When the (010) surface of Pt5NiGe3Si [Amm2] (5.2 Å film) is calculated with DFT-PBEsol, the workfunction is 5.11 eV.
We ran optB86b-vdW on a free-standing 2D crystal of 3R-niobium(IV) selenide (2 layers) and found that its workfunction is 5.73 eV. In the lab, NbSe2 (P63/mmc) shows a work function of 5.9 eV.
We ran DFT-PBEsol on a (0001)-oriented film of Sn2Cr (about 7 Å thick, with W for the outermost Cr) and found that its workfunction is 4.40 eV.
We ran PBE+SOC on a free-standing 2D crystal of YCBr and found that its workfunction is 4.55 eV.
When the (001) surface of FeTi2S4 [C2/m] (5.1 Å film) is calculated with DFT-PBEsol (remark: doubtful), the workfunction is 5.15 eV.
We ran DFT-PBE on Cl on the Se site (next to 1 Mo and 2 Ta) in a sheet of MoTaSe4 (1 in 24) and found that its workfunction is 5.33 eV.
When epsilon-tantalum(III) nitride (10-10) [P-62m] (11.9 Å film) is calculated with revPBE, the workfunction is 4.28 eV. In the lab, TaN (phase not stated) shows a work function of 4.3 eV (film, approximate, gate metal).
When rutile vanadium(IV) oxide (001) [P42/mnm] (5.6 Å film) is calculated with DFT-r2SCAN, the workfunction is 4.99 eV. Experimentally, VO2 (P21/c) has a work function of 4.81 eV.
When a sheet of TiSSe [P3m1] (1 layer) is calculated with DFT (LDA) (remark: doubtful), the workfunction is 5.72 eV.
We ran DFT-PBEsol on MoTiSi4 (001) [P2/c] (5.9 Å film) and found that its workfunction is 4.80 eV.
When Al3Cu (11-20) [R-3m] (7.1 Å film) is calculated with DFT-PBEsol, the workfunction is 3.96 eV.
When the (010) surface of Ru2PAs [Pmn21] (16.9 Å film) is calculated with WC, the workfunction is 4.57 eV.
When Ni2KSe2 (100) [I4/mmm] (5.8 Å film) is calculated with DFT-PBEsol, the workfunction is 3.77 eV.
We ran DFT (LDA) on the (110) surface of MnFe2Si [Fm-3m] (5.8 Å film) and found that its workfunction is 5.13 eV.
When B3NP2 (100) [Imm2] (4.5 Å film) is calculated with LAK, the workfunction is 5.89 eV.
We ran DFT-PBEsol on MnP-type palladium monosilicide (100) [Pnma] (8.3 Å film) and found that its workfunction is 4.94 eV.
When the (010) surface of Ti2SiGe [P-6m2] (3.5 Å film) is calculated with DFT-PBEsol, the workfunction is 4.48 eV.
We ran DFT (LDA) on the (11-20) surface of Ba2N [R-3m] (7.9 Å film) and found that its workfunction is 0.60 eV.
When Sn2Ag2Sr (100) [I4/mmm] (6.9 Å film) is calculated with DFT (LDA), the workfunction is 4.19 eV.
When WRuN2 (11-20) [P3m1] (7.1 Å film) is calculated with DFT (LDA), the workfunction is 4.86 eV.
We ran PBE+D3(BJ) on a free-standing 2D crystal of MoTa4S10 [Cm] (2 layers) and found that its workfunction is 5.89 eV.
We ran DFT-r2SCAN on BiInNi2 (100) [Pmn21] (8.1 Å film) and found that its workfunction is 4.31 eV.
We ran DFT-PBEsol on the (001) surface of GdB12 [Fm-3m] (11.2 Å film) and found that its workfunction is 5.25 eV.
When AlMoTi2 (110) [Fm-3m] (4.4 Å film) is calculated with DFT (LDA), the workfunction is 4.48 eV.